Computed values

In experiments on CaSnO3 (Pnma), the band gap is 4.4 eV (powder, diffuse reflectance). r2SCAN0 gives perovskite calcium tin oxide a computed bandgap energy of 5.63 eV. r2SCANh gives HoCoO3 (space group Pnma) a formation energy per atom of -2.70 eV atom⁻¹. B3LYP gives Heusler Pd$_{2}$TiIn a formation energy per atom of -0.64 eV atom⁻¹. As measured, HgSe (F-43m) has a band gap of 0.0 eV (zero-gap material). BEEF-vdW gives tiemannite (mercuric selenide) a computed bandgap energy of 0.00 eV. BLYP gives TiMn2 (space group P63/mmc) a net magnetic moment μ of 0.17 μB per atom. HSEsol predicts that Pb$_{4}$V$_{2}$O$_{4}$(Se$_{2}$O$_{5}$)(SeO$_{3}$)$_{4}$ (space group Fdd2) has a formation energy per atom of -1.29 eV atom⁻¹. r2SCAN-L predicts that livingstonite HgSb$_{4}$S$_{8}$ has a formation energy per atom of -0.28 eV atom⁻¹. As measured, Y3Al5O12 (Ia-3d) has a bulk modulus of 180 GPa. HSEsol predicts that YAG (yttrium aluminum garnet) (space group Ia$\bar{3}$d) has a bulk modulus K of 195 GPa. Experiment gives CuMnO2 (C2/m) an ordered moment of 3.03 μB (for Mn, 4 K, neutron powder diffraction). DFT-r2SCAN predicts that CuMnO$_{2}$ (copper manganese oxide) (space group C2/m) has a spin magnetic moment of Mn of 3.26 Bohr magnetons. In the lab, ScCu (Pm-3m) shows a volume of 17.26 Å³/atom (diffraction). DFT-HSE06 gives CsCl-type ScCu a V/N of 17.4 Å3/atom. Experimentally, TiCo (Pm-3m) has a C44 of 68 GPa (rectangular parallelepiped resonance). LAK predicts that B2 TiCo (space group Pm-3m) has a C33 of 259 GPa, a C44 of 95.9 GPa and a C66 of 95.9 GPa. rev-vdW-DF2 gives wolframite-type zinc tungstate a C33 of 278 GPa, a C44 of 65.4 GPa and a C66 of 25.4 GPa.